First-principles data

crystal	space group	system	measured	theory	remark	result
(100) GaAlS3 surface	#12	22.7 Å thick layer	-	DFT (PBE)	-	mean NN distance 2.331 Å; distance between the top and bottom atomic planes of the slab 20.60 Å; shortest nearest-neighbor distance 2.276 Å
Al7Mo	#200	neutral C in an interstitial position (C_i), supercell size: 32 atoms, reference: pure elements	-	DFT (PBE)	doubtful: it includes the strain energy of another functional's geometry	ΔE_f 1.32 eV
ZnHfO3	R3c	-	-	PET-OMat-S (machine-learned potential)	-	V/N 11.9 Å³/atom
alpha′-digallium trisulfide	#9	-	formation enthalpy = -122.8 kcal/mol (298 K)	PBE+D3(BJ)	doubtful: it includes the strain energy of another functional's geometry	formation energy -0.78 eV/atom
(010) CoAgAs4 surface	#14	6.0 Å thick layer	-	DFT (PBE)	-	mean density of states in a window of roughly ±0.2 eV centred on E_F 0.270 states/eV per atom
rammelsbergite (NiAs2)	Pnnm	-	-	rSCAN	-	mean density of states in a window of roughly ±0.4 eV centred on E_F 0.340 states/eV per atom
Sr3Ca5	#139	-	-	r2SCAN+D3(BJ)	-	mean density of states in a window of roughly ±0.4 eV centred on E_F 1.134 states/eV per atom; Hill-averaged shear modulus G_H 7.21 GPa; isotropic Young's modulus in the Voigt–Reuss–Hill (VRH) scheme 18.75 GPa; ν_H 0.300; polycrystalline longitudinal elastic wave velocity v_l 3.508 km/s; polycrystalline transverse sound velocity 1.875 km/s
PbHfO3 (lead hafnium oxide)	#99	-	PbHfO3 (perovskite, Pbam): band gap = 3.4 eV (optical measurement)	DFT (PBEsol)	-	theoretical electronic band gap 2.19 eV
AcN (actinium mononitride)	#186	-	-	DFT (r2SCAN)	-	unit-cell edge length a 4.287 Å; c-axis length 6.270 Å
Sr2TiMoO6	#87	Ti-site Fe (FeTi), substituted fraction x = 1/4	-	DFT (PBEsol)	-	mean density of states in a window of roughly ±0.4 eV centred on E_F 0.290 states/eV per atom; DOS spin polarization near E_F -18.63 %; highest spin magnetic moment among all atomic sites 3.303 μB
Pt3SSe3Te2	#156	neutral Pt vacancy (VPt) (next to 6 Se), supercell size: 36 atoms, reference: pure elements	-	MACE-MPA-0 (machine-learned potential)	doubtful: it includes the strain energy of another functional's geometry	ΔE_f 2.34 eV
Cd2SSe	P3m1	As substituting for Se (site 1 of 3), 1 in 9	-	DFT-LDA	doubtful: it includes the strain energy of another functional's geometry	energy of substitution 1.90 eV